Ge₂Si (101) surface in #141, 3.9 Å film, hydrogen-capped by AM05 -> computed E_gap 2.08 eV
Ba₃Al₄ intermetallic in #71, (010) slab, 12.7 Å film by HISS -> computed E_gap 0.00 eV
Sc4Pt2CuZn in R-3m by DFT-PBEsol -> computed E_gap 0.00 eV
ordered Si₄Sn₂.₅Ge₀.₅C in #38 by DFT (r2SCAN) -> computed E_gap 0.00 eV
HfZrTi2Pd4Cu4Al4 in I-42m by hybrid DFT (HSE06) -> computed E_gap 0.00 eV
MgScGa intermetallic in #216, (110) slab, 9.0 Å film by N12-SX -> computed E_gap 0.36 eV
MgRhIn₂ intermetallic in #63, (001) slab, 8.4 Å film by hybrid DFT (HSE06) -> computed E_gap 0.00 eV
fergusonite YTaO₄ (110) surface in #15, 14.2 Å film by hybrid DFT (HSE06) -> computed E_gap 5.23 eV; vs experimental value: bulk YTaO4 (C2/c): band gap = 5.0 eV (transmittance)
manganese rhodium telluride (MnRhTe) in #216, (110) slab, 6.4 Å film by hybrid DFT (HSE06) -> computed E_gap 0.00 eV
AsP₃ in #6 by HSE06+D3(BJ) (remark: doubtful: the cells may differ in a second way, such as a distortion that only some of them made, so their differences needn't come from the stated change) -> computed E_gap 0.00 eV
niobium molybdenum silicide (Nb₂Mo₃Si₁₀) in #69, (010) slab, 8.0 Å film by HSE03 -> computed E_gap 0.00 eV
IrRh2Zn in I-4m2, (100) surface, 5.7 Å film by hybrid DFT (HSE06) -> computed E_gap 0.00 eV
CaPdNiP2 in I-4m2, (100) surface, 4.0 Å film by DFT (r2SCAN) -> computed E_gap 0.00 eV
Ti₃Pt₃Ge₂Si (100) surface in #44, 6.2 Å film by WC -> computed E_gap 0.00 eV
vanadium molybdenum tantalum oxide (VMoTaO₆) in #113 by MS1 -> computed E_gap 0.00 eV
scandium indium oxide (ScInO) in #166, (101̄1) slab, 5.9 Å film by hybrid DFT (HSE06) -> computed E_gap 0.00 eV